vdW-DF2 run on trigonal mercury(II) bromide [P-3m1], neutral Br_i defect, 27-atom cell finished: calculated maximum bandgap in the neighbourhood of the Fermi energy = 0.626 eV, calculated energy separation between the highest filled and lowest empty states = 0.000 eV; vs experimental value: undoped HgBr2 (Cmc21): band gap 3.6 eV (diffuse reflectance)